{"formula": "3R-molybdenum ditelluride", "case": "temperature: 900, bands: hse06, carriers: holes, doping: 19", "xc": "phonons at Γ and the response to a field (r2SCAN+rVV10)", "static dielectric constant used in AMSET": 16.6, "effective polar phonon frequency in energy units [meV]": 32}
{"formula": "orthorhombic TiGd₂O₅", "case": "(210)-oriented surface", "xc": "r2SCAN", "surface energy σ [J m⁻²]": 0.87}
{"formula": "TaSc₃N₄", "sg": "Pm3̄m", "xc": "r2SCAN", "net magnetic moment μ [μB per atom]": 0.00}
{"formula": "CdSbS2Br", "sg": "C2/m", "xc": "r2SCAN+rVV10", "volume per atom [Å³ per atom]": 24.5, "experiment": "volume 24.56 Å³/atom (293 K, diffraction)"}
{"formula": "hausmannite (trimanganese tetraoxide)", "case": "wavelength: 671", "xc": "HSE06 with independent particles, at long wavelengths", "long-wavelength refractive index (HSE06-IPA)": 2.10, "Δn(ω→0) (IPA on HSE06 bands)": 0.280, "experiment": "refractive index 2.46, size of the birefringence 0.31 (hausmannite, at 589 nm, uniaxial negative)"}
{"formula": "Ruddlesden-Popper Mo₂Sr₃O₇", "xc": "r2SCAN", "highest magnetic moment on any atom [μB]": 0.82, "net magnetization [T]": 0.00, "unsigned degree of spin polarisation at EF [%]": 0.00, "magnetic energy difference ΔE = E_other − EFM (lowest-energy other order) [meV per magnetic atom]": -132}
{"formula": "InMgY", "sg": "P6₃/mmc", "xc": "r2SCAN with the coupling to phonons", "Sommerfeld coefficient γ (r2SCAN, SOC-corrected where applicable) [mJ/(mol K²)]": 1.42}
{"formula": "RuAsP", "sg": "P2/m", "xc": "r2SCAN+rVV10", "volumetric mass density [g cm⁻³]": 7.34, "decomposition energy (negative if stable) [meV per atom]": 40, "energy of cohesion [eV atom⁻¹]": 4.98, "experiment": "RuAsP (loellingite, Pnnm): density 7.41 g/cm³ (298 K)"}
{"formula": "CaSeO3", "sg": "P21/c", "xc": "r2SCAN", "volume per atom [Å³ per atom]": 14.2}
{"formula": "Ni₂CoSc₄", "sg": "I4/mmm", "xc": "revTPSS", "remark": "the magnetic order is undecided", "net magnetic moment μ [μB per atom]": 0.04}
{"formula": "Pd6Ag3Te", "sg": "P21/m", "xc": "r2SCAN", "remark": "without scattering by electrons; metallic, and in good metals electrons carry most of the heat; the lattice part leaves out scattering by electrons, so may be too high", "a-axis lattice thermal conductivity at 300 K (r2SCAN, phonon BTE) [W m-1 K-1]": 1.25, "BTE-calculated b-direction phonon thermal conductivity κph at 300 K in r2SCAN [W m-1 K-1]": 1.62, "c-axis lattice thermal conductivity at 300 K from the Boltzmann transport equation with r2SCAN [W m-1 K-1]": 1.33, "isotope-pure κph at T = 300 K, averaged over directions (BTE, r2SCAN) [W m-1 K-1]": 1.41, "lattice thermal conductivity along the most conductive direction at 300 K (BTE, r2SCAN) [W m-1 K-1]": 1.62}
{"formula": "Y6IrS5", "sg": "C2/m", "xc": "r2SCAN, harmonic", "r2SCAN wavenumber of the lowest Γ-point optical phonon (negative when imaginary) [cm-1]": 101, "ω_max(Γ) (r2SCAN, no LO-TO splitting) [cm-1]": 280, "lowest cell-doubling phonon frequency (r2SCAN, negative if imaginary) [cm-1]": 59, "softest unstable phonon frequency calculated with the r2SCAN functional (negative, or 0 if there is none) [cm-1]": 0, "maximum phonon frequency (r2SCAN) [cm-1]": 281, "r²SCAN mean phonon frequency [cm-1]": 178}
{"formula": "BiSc₂O", "sg": "P4/nmm", "case": "(001)-oriented surface", "xc": "r2SCAN+rVV10", "work function Φ [eV]": 3.27}
{"formula": "Ni₁₃Fe₃", "sg": "P6̄m2", "xc": "r2SCAN", "net magnetic moment μ [μB per atom]": 1.15}
{"formula": "Ga₂Cd₄HgSe₈", "sg": "I4̄m2", "case": "temperature: 300", "xc": "r2SCAN+rVV10", "lattice thermal conductivity along the most conductive direction at 300 K (BTE, r2SCAN) [W m-1 K-1]": 1.98, "isotope-pure κph at T = 300 K, averaged over directions (BTE, r2SCAN) [W m-1 K-1]": 1.77, "fractional four-phonon contribution to the inverse lifetime of heat-carrying phonons at 300 K from Boltzmann transport theory at the r2SCAN level [%]": 20.8, "thermal-conductivity-weighted median phonon mean free path at 300 K from r2SCAN BTE calculations [nm]": 43.8, "a-axis lattice thermal conductivity at 300 K (r2SCAN, phonon BTE) [W m-1 K-1]": 1.64, "BTE-calculated b-direction phonon thermal conductivity κph at 300 K in r2SCAN [W m-1 K-1]": 1.64}
{"formula": "magnesium tetraboride", "sg": "Pnma", "xc": "r2SCAN", "B0 [GPa]": 165}
{"formula": "ScCe₆O₁₂", "sg": "R3̄", "case": "(101̄0)-oriented surface", "xc": "r2SCAN", "work function Φ [eV]": 3.15}
{"formula": "magnesium metaphosphate", "sg": "C2/c", "xc": "r2SCAN", "formation energy from the elements [eV atom⁻¹]": -2.60}
{"formula": "Sn₇Ir₅", "sg": "I4mm", "xc": "r2SCAN", "volume per atom [Å³ per atom]": 19.9}
{"formula": "LiAlO2", "sg": "P41212", "xc": "r2SCAN", "volumetric mass density [g cm⁻³]": 2.63, "decomposition energy (negative if stable) [meV per atom]": 14, "energy of cohesion [eV atom⁻¹]": 5.67, "experiment": "density 2.61 g/cm³ (γ, theoretical (X-ray) density, from crystallographic data)"}
{"formula": "AlZr₄Ge₇", "sg": "I4̄m2", "case": "(114)-oriented surface", "xc": "r2SCAN", "surface energy σ [J m⁻²]": 1.44}
{"formula": "Zn4Se3S", "sg": "R3m", "xc": "r2SCAN+rVV10", "volumetric mass density [g cm⁻³]": 5.09, "decomposition energy (negative if stable) [meV per atom]": 9, "energy of cohesion [eV atom⁻¹]": 3.09}
{"formula": "Zn₂CaP₂", "sg": "P3̄m1", "xc": "r2SCAN+rVV10", "volumetric mass density [g cm⁻³]": 4.11, "decomposition energy (negative if stable) [meV per atom]": -105, "energy of cohesion [eV atom⁻¹]": 3.38}
{"formula": "Tl2Sb3Te6", "sg": "R-3m", "xc": "r2SCAN+rVV10", "formation energy from the elements [eV atom⁻¹]": -0.19}